Compound & Symmetry & Case & experiment & Functional & Remark & Result \\
\hline
Ti3TlC & Pm-3m & - & a = 4.209 Å (cubic antiperovskite) & DFT (PBEsol) & - & density 8.015 g/cm³; mean distance to the nearest neighbour 2.279 Å; lattice constant a 4.209 Å; mean distance from the Ti site to its 2 nearest neighbours 2.105 Å \\
C2SiW & P3m1 & - & - & DFT (LDA) & - & volume 11.3 Å³/atom \\
B2NP & R3m & - & - & PET-OMat-S (machine-learned potential) & - & bulk modulus 216 GPa \\
Ba2H6Zn & I4/mmm & - & - & DFT (PBEsol) & - & mean electron mass 0.43 m_e \\
InNbC2 & P3m1 & P3m1 order with 25% unlike pairs & - & DFT (PBEsol) & - & density of states within about 0.4 eV of the Fermi level 0.336 states/eV per atom; energy relative to the P63mc order 35.07 meV/atom \\
ordered GaP0.2As0.8 & R3m & - & - & PET-MAD-S 1.6 (machine-learned potential) & - & energy of formation -0.45 eV/atom \\
C5Hf8 & R-3m & (0001) plane strained biaxially by +2% & - & DFT (r2SCAN) & - & strain normal to the (0001) plane -1.065 % \\
Ga3GdO6 & Cm & (001) plane strained biaxially by +1.2% & - & MACE-MPA-0+D3(BJ) (machine-learned potential) & - & volume 12.5 Å³/atom \\
Al2InN4Sc & I-4 & - & - & TPSS & - & calculated band gap 2.42 eV \\
high-temperature clinoenstatite (magnesium metasilicate) & C2/c & - & MgSiO3 (enstatite, Pbca): band gap = 8.8 eV (300 K, normal-incidence specular reflectance) & HSE06@PBE & - & calculated band gap 6.49 eV \\
InBi (indium bismuthide) & P4/nmm & +1.2% [001] uniaxial strain & unstrained InBi (P4/nmm): volume = 29.88 Å³/atom (diffraction) & DFT (PBEsol) & - & volume 29.3 Å³/atom \\
Ni3Si & Pm-3m & - & density = 7.905 g/cm³ (Cu3Au type), a = 3.5 Å (L1_2) & DFT (PBEsol) & - & density 8.174 g/cm³; mean distance to the nearest neighbour 2.448 Å; lattice constant a 3.462 Å; mean distance from the Si site to its 12 nearest neighbours 2.448 Å \\
GePbSSe & R3m & - & - & DFT (PBE) & - & lowest optical phonon at the zone centre (negative if imaginary) 41.40 cm⁻¹ \\
Cr4SeTe3 & P4mm & - & - & vdW-DF-cx & not the ground state & energy of formation 0.07 eV/atom \\
2H-zinc sulfide & - & (0001) plane strained biaxially by +2% & unstrained ZnS (P63mc): volume = 19.81 Å³/atom (diffraction) & DFT (r2SCAN) & - & volume 20.1 Å³/atom \\
Pb4Ta3Zr3 & Amm2 & - & - & DFT (PBE) & doubtful & energy of formation 0.27 eV/atom \\
NbS2Se2Sn & P2/m & (100) plane strained biaxially by -2.4% & - & DFT (LDA) & - & volume 21.6 Å³/atom \\
NaLiAu2Ge2 & Imm2 & +0.8% biaxial strain in the (100) plane & - & DFT (r2SCAN) & - & lattice constant a 4.282 Å; lattice constant b 6.987 Å; lattice constant c 7.656 Å; density 8.251 g/cm³; mean distance to the nearest neighbour 2.681 Å; shortest distance from Li to its first shell of neighbours 2.985 Å \\
Cd4HgSe2Te3 & Imm2 & +1% biaxial strain in the (100) plane & - & DFT (PBE) & - & calculated band gap 0.00 eV \\
AlCoCu2 & P4mm & - & - & SCAN & - & net moment 0.25 μB/atom \\
Ba3OP2Zn & P4/mmm & - & - & SevenNet-l3i5 (machine-learned potential) & - & elastic constant C44 7.59 GPa; Poisson's ratio (Hill average) 0.340; longitudinal speed of sound in a polycrystal 3.653 km/s; transverse speed of sound in a polycrystal 1.801 km/s; elastic Debye temperature 191.1 K \\
Al3Ga4P7 & R3m & R3m-ordered, unlike-pair fraction 14% & - & GFN1-xTB (tight binding) & - & energy relative to the R3m order with 29% unlike pairs 10.46 meV/atom \\
Ge3NaP3 & Pmc21 & (001) plane strained biaxially by -3% & unstrained Ge3NaP3 (Pmc21): volume = 22.51 Å³/atom (93 K, diffraction) & PET-OMat-S+D3(BJ) (machine-learned potential) & - & volume 21.0 Å³/atom \\
La2YAlO6 & Pm & - & - & HSE03 & - & calculated smallest direct gap 4.586 eV \\
Ge2CO2 & I-4m2 & - & - & GW (G0W0@PBE) & - & calculated smallest direct gap 2.831 eV \\
Al3PAs2 & I-4m2 & - & - & GFN1-xTB (tight binding) & without LO-TO splitting & top optical phonon 401 cm-1 \\
LaVCuGe & Pnma & - & - & DFT (PBE) & - & net moment 0.69 μB/atom \\
Ru6BSi2 & P-62m & - & - & SevenNet-0 (machine-learned potential) & - & shear modulus (Hill average) 16.85 GPa; Young's modulus (Hill average) 49.24 GPa; elastic constant C11 202.0 GPa; elastic constant C12 199.4 GPa; elastic constant C13 230.0 GPa; elastic constant C33 368.8 GPa \\
Cu2GaO4Sc & P-3m1 & - & - & PBE0 & - & calculated band gap 3.07 eV \\
ordered Ge0.25Si0.75O2 & Cmmm & - & - & DFT (PBEsol) & - & mean electron mass 0.42 m_e \\
2H-Si0.5Ge0.5 & - & - & - & PET-OMAD-S (machine-learned potential) & - & lowest optical phonon at the zone centre (negative if imaginary) 68.73 cm⁻¹ \\
ordered GaSb0.25As0.75 & I-42m & - & GaSb0.25As0.75 (alloy, F-43m): band gap = 1.08 eV (film, 300 K, photoemission) & RPBE & doubtful: so small a gap may close between the k-points & calculated band gap 0.08 eV \\